Computed values

Compound; Space group; System; Theory; Result; lab value
Hf₂ZrCN₂; P3̄m1; [0001] axis strained uniaxially by +3%; PBEsol; "a 3.196 Å; c-axis lattice parameter 8.120 Å; ρ_calc 11.29 g/cm³; average nearest-neighbour interatomic distance 2.284 Å; min. N–1NN distance 2.284 Å; longest N–neighbour distance in the first coordination sphere 2.301 Å"; -
hexagonal diamond elemental silicon; -; -; PBE; "a 3.850 Å; c-axis lattice parameter 6.363 Å; ρ_calc 2.283 g/cm³; average nearest-neighbour interatomic distance 2.363 Å"; "a = 3.8, c = 6.28 Å (Si(IV), hexagonal hP4, 293 K, metastable phase); Si (phase not stated): density 2.33 g/cm³ (77 K)"
Sn₄Se₅S₃; Cm; ε_biax = +1% in the (010) plane; r2SCAN; "a 13.26 Å; unit-cell edge length b 7.498 Å; c-axis lattice parameter 7.770 Å; ρ_calc 5.086 g/cm³; average nearest-neighbour interatomic distance 2.647 Å; min. S–1NN distance 2.590 Å"; -
Ni₆B₂Sn₅; P6̄2m; -; PBE; "a 6.455 Å; c-axis lattice parameter 5.385 Å"; -
Ir₂CoNi₅Si₈; Pm; at a pressure of 6 GPa; PBE; "a 5.224 Å; unit-cell edge length b 3.291 Å; c-axis lattice parameter 11.57 Å; ρ_calc 8.025 g/cm³; average nearest-neighbour interatomic distance 2.289 Å; min. Co–1NN distance 2.240 Å"; -
Zn₅Se₂Te₃; I4̄m2; [001] axis strained uniaxially by -1.5%; PBE; "a 4.279 Å; c-axis lattice parameter 29.45 Å; ρ_calc 5.344 g/cm³; average nearest-neighbour interatomic distance 2.575 Å; min. Se–1NN distance 2.527 Å; longest Se–neighbour distance in the first coordination sphere 2.528 Å"; -
In2GaAl3N6; Cm; -; PBEsol; "a 12.02 Å; unit-cell edge length b 3.246 Å; c-axis lattice parameter 7.715 Å; ρ_calc 5.299 g/cm³; average nearest-neighbour interatomic distance 1.939 Å; cell angle beta (conventional cell) 104.9 °"; -
vanadium difluoride; P4₂/mnm; ε_biax = +0.5% in the (001) plane; PBE; "a 4.853 Å; c-axis lattice parameter 3.273 Å; ρ_calc 3.832 g/cm³; average nearest-neighbour interatomic distance 2.100 Å; min. F–1NN distance 2.100 Å; longest F–neighbour distance in the first coordination sphere 2.110 Å"; "unstrained VF2 (P42/mnm): density 3.96 g/cm³ (293 K); unstrained VF2 (rutile, P42/mnm): a = 4.8, c = 3.24 Å (X-ray diffraction)"
Ru₂Ge₃; P4̄c2; -; r2SCAN; "a 5.740 Å; c-axis lattice parameter 9.275 Å; ρ_calc 9.130 g/cm³; average nearest-neighbour interatomic distance 2.413 Å; min. Ru–1NN distance 2.389 Å; longest Ru–neighbour distance in the first coordination sphere 2.713 Å"; "a = 5.709 Å (tetragonal Ru2Si3 type, x-ray diffraction); Ru2Ge3 (orthorhombic, Pbcn): density 9.23 g/cm³"
Ni2InGe; Fm-3m; -; PBEsol; "a 6.039 Å; ρ_calc 9.195 g/cm³; average nearest-neighbour interatomic distance 2.615 Å"; -
Co₃NiB₂; Fmm2; [010] axis strained uniaxially by +1.5%; PBE; "a 4.173 Å; unit-cell edge length b 7.165 Å; c-axis lattice parameter 6.997 Å; ρ_calc 8.162 g/cm³; average nearest-neighbour interatomic distance 2.121 Å; min. Co–1NN distance 2.125 Å"; -
GeSi₃O₈; C2/m; ε_biax = +1.5% in the (010) plane; PBE; "a 8.708 Å; unit-cell edge length b 5.454 Å; c-axis lattice parameter 4.365 Å; ρ_calc 4.564 g/cm³; average nearest-neighbour interatomic distance 1.784 Å; min. Ge–1NN distance 1.869 Å"; -
indium mononitride; F4̄3m; -; PBE; "a 5.052 Å; ρ_calc 6.637 g/cm³; average nearest-neighbour interatomic distance 2.188 Å"; a = 4.974 Å (zincblende), density 6.97 g/cm³ (cubic, X-ray)
W6ZnSiSe6; P-6; +0.75% uniaxial strain along [0001]; PBE; "a 8.264 Å; c-axis lattice parameter 4.630 Å; ρ_calc 10.13 g/cm³; average nearest-neighbour interatomic distance 2.667 Å; min. W–1NN distance 2.597 Å; longest W–neighbour distance in the first coordination sphere 2.799 Å"; -
InGaN₂; P3m1; [11̄00] axis strained uniaxially by -1.5%; PBEsol; "a 3.321 Å; c-axis lattice parameter 5.516 Å; ρ_calc 6.631 g/cm³; average nearest-neighbour interatomic distance 1.987 Å; min. In–1NN distance 2.099 Å; longest In–neighbour distance in the first coordination sphere 2.169 Å"; -
Ca₃BN₃; P4/mmm; -; PBEsol; "a 3.525 Å; c-axis lattice parameter 8.072 Å; ρ_calc 2.865 g/cm³; average nearest-neighbour interatomic distance 1.895 Å; min. N–1NN distance 1.353 Å; longest N–neighbour distance in the first coordination sphere 2.493 Å"; a = 3.549, c = 8.214 Å (diffraction)
Sr₄Ni₃F₁₄; P6̄2m; -; PBE+U; "a 6.804 Å; c-axis lattice parameter 7.259 Å"; -
YbSi; Cmcm; [100] axis strained uniaxially by +0.8%; r2SCAN; "a 4.529 Å; unit-cell edge length b 10.51 Å; c-axis lattice parameter 3.863 Å; ρ_calc 7.266 g/cm³; average nearest-neighbour interatomic distance 2.742 Å; min. Si–1NN distance 2.423 Å"; "YbSi (Cmcm): a = 4.19, c = 3.77 Å (on the paper's own axes); unstrained YbSi (Cmcm): density 8.169 g/cm³ (X-ray)"
GeBi₂Sb₂Te₇; P3̄m1; ε_biax = +1% in the (0001) plane; rev-vdW-DF2; "a 4.394 Å; c-axis lattice parameter 23.65 Å; ρ_calc 6.833 g/cm³; average nearest-neighbour interatomic distance 3.071 Å; min. Ge–1NN distance 3.030 Å; longest Ge–neighbour distance in the first coordination sphere 3.030 Å"; -
Sr₂FeOsO₆; I4/mmm; -; PBE; "a 5.632 Å; c-axis lattice parameter 7.948 Å; ρ_calc 6.814 g/cm³; average nearest-neighbour interatomic distance 2.136 Å"; -
Gd2CO5; Cmcm; -; PBE+U; "a 3.864 Å; unit-cell edge length b 6.991 Å; c-axis lattice parameter 15.42 Å"; -
SiCO₄; C2; -; PBEsol; "a 8.915 Å; unit-cell edge length b 5.211 Å; c-axis lattice parameter 6.972 Å; ρ_calc 2.138 g/cm³; average nearest-neighbour interatomic distance 1.407 Å; cell angle beta (conventional cell) 93.11 °"; -
Nb₂S₃Se; P3m1; -; PBE+D3(BJ); "a 3.331 Å; c-axis lattice parameter 12.05 Å; ρ_calc 5.176 g/cm³; average nearest-neighbour interatomic distance 2.484 Å; min. Nb–1NN distance 2.449 Å; longest Nb–neighbour distance in the first coordination sphere 2.596 Å"; -
Ta3VO10; Amm2; +0.8% biaxial strain in the (001) plane; r2SCAN; "a 7.054 Å; unit-cell edge length b 7.083 Å; c-axis lattice parameter 9.202 Å; ρ_calc 5.445 g/cm³; average nearest-neighbour interatomic distance 1.815 Å; min. Ta–1NN distance 1.848 Å"; -
MnCo₄O₅; P3m1; -; PBE+U; "a 3.308 Å; c-axis lattice parameter 26.53 Å"; -
GaVS₂Se₂; P2/m; -; PBE+D3(BJ); "a 5.582 Å; unit-cell edge length b 3.281 Å; c-axis lattice parameter 6.292 Å; ρ_calc 4.939 g/cm³; average nearest-neighbour interatomic distance 2.417 Å; cell angle beta (conventional cell) 90.33 °"; -
TaMoRu3Co3; Pm; -; PBE; "a 5.338 Å; unit-cell edge length b 4.269 Å; c-axis lattice parameter 5.339 Å; ρ_calc 11.90 g/cm³; average nearest-neighbour interatomic distance 2.588 Å; cell angle beta (conventional cell) 119.7 °"; -
SnSi₅Ge₆; Pmm2; [100] axis strained uniaxially by -1.5%; PBEsol; "a 3.921 Å; unit-cell edge length b 11.97 Å; c-axis lattice parameter 5.644 Å; ρ_calc 4.355 g/cm³; average nearest-neighbour interatomic distance 2.407 Å; min. Ge–1NN distance 2.382 Å"; -
CoAgAl₂; P4/mmm; NM calculation; PBEsol; "a 2.848 Å; c-axis lattice parameter 6.728 Å; ρ_calc 6.716 g/cm³; average nearest-neighbour interatomic distance 2.544 Å"; -
CdInAlO4; R3m; -1% uniaxial strain along [0001]; PBEsol; "a 3.330 Å; c-axis lattice parameter 26.66 Å; ρ_calc 6.192 g/cm³; average nearest-neighbour interatomic distance 1.989 Å; min. In–1NN distance 2.171 Å; longest In–neighbour distance in the first coordination sphere 2.207 Å"; -
BaPd₂CTe; P4mm; ε_biax = -1% in the (001) plane; PBEsol; "a 3.872 Å; c-axis lattice parameter 6.813 Å; ρ_calc 7.961 g/cm³; average nearest-neighbour interatomic distance 2.497 Å; min. Pd–1NN distance 2.141 Å; longest Pd–neighbour distance in the first coordination sphere 2.141 Å"; -
MgZn₃O₄; Pm; at a pressure of 6 GPa; PBE; "a 5.185 Å; unit-cell edge length b 3.254 Å; c-axis lattice parameter 5.604 Å; ρ_calc 4.996 g/cm³; average nearest-neighbour interatomic distance 1.965 Å; min. O–1NN distance 1.951 Å"; -